CaZnOS [P63mc], +1.5% uniaxial strain along [11-20]; r²SCAN+D3(BJ); static dielectric constant: 10.1
InAl3Sb4 [Pmm2], -0.8% uniaxial strain along [100]; DFT (PBEsol) (remark: doubtful); static dielectric constant: 14.5
Tl3TaTe4 [I-43m]; DFT (PBEsol) (remark: doubtful); static dielectric constant: 23.2
ScGa3Al4N8 [P3m1]; DFT (PBEsol); static dielectric constant: 10.1
Ca2TaN3 [C2/c]; DFT (PBEsol); static dielectric constant: 31.5
TeSeO6 [R-3], -1.2% uniaxial strain along [0001]; DFT (PBEsol) (remark: doubtful); static dielectric constant: 19.3
KCd2AlS4 [I-42m]; DFT (PBEsol); static dielectric constant: 9.8
Sr2PtH4 [I4/mmm]; DFT (PBEsol) (remark: doubtful); static dielectric constant: 16.1
tetragonal AgGaS2, +1.5% uniaxial strain along [001]; r²SCAN+D3(BJ); static dielectric constant: 8.9; vs observed: unstrained AgGaS2 (I-42d): static permittivity 8.41 (average over crystal directions)
NaMgBN2 [I-4m2], -2.25% uniaxial strain along [001], other dimensions held; DFT (PBEsol); static dielectric constant: 5.8
MgCa2F6 [P-31m]; DFT (PBEsol); static dielectric constant: 7.1
YScIn2N4 [C2/m], -1.2% biaxial strain in the (001) plane; DFT (PBEsol); static dielectric constant: 46.3